DFT results

[r2SCAN] NbWGe2Si2 in C2/m: cell volume per atom = 15 Å³ per atom
[LDA] Hg8SeS3Te4 in P3m1: cell volume per atom = 30 Å³ per atom
[PBE] Ca8P2SbAsI4 in P-1: cell volume per atom = 32 Å³ per atom
[revPBE] Ag3In in P-6m2: cell volume per atom = 20 Å³ per atom; vs experiment: Ag3In (Pm-3m): volume = 17.79 Å³/atom (diffraction)